Computed values

1. zinc blende ZnS, -2% biaxial strain parallel to (001): PBE0@PBE calculated band gap 4.30 eV; vs experimental value: unstrained ZnS (β, F-43m): band gap 3.54 eV (300 K)
2. MoReS₄, two-dimensional crystal: PBE density of states within about 0.2 eV of the Fermi level 0.495 states/eV per atom
3. Y₂ScGaN₄ (space group R3m, No. 160): PBEsol volume 12.3 Å³ per atom
4. Cd₃SiS (space group P3m1, No. 156): r2SCAN calculated band gap 0.00 eV
5. Cu2ZnSnSe4 (space group I-42m), +0.5% biaxial strain in the (100) plane: PBE (remark: without LO-TO splitting) highest zone-center phonon 212 cm⁻¹; vs experimental value: unstrained Cu2ZnSnSe4 (I-4): highest zone-centre phonon 236 cm⁻¹ (powder, Raman)
6. GeSiSb₂O (space group Cc, No. 9), [001] axis strained uniaxially by +2%: PBEsol volume 24.2 Å³ per atom
7. KYAg₈ (space group C2/m, No. 12), -3% biaxial strain parallel to (001): PBE density of states within about 0.2 eV of the Fermi level 0.359 states/eV per atom, mean in-plane stress, positive in tension -0.935 GPa
8. hcp copper, pressure: 3 GPa: EAM (force field) volume 11.8 Å³ per atom; vs experimental value: Cu (Fm-3m) at ambient pressure: volume 11.50 Å³/atom (diffraction)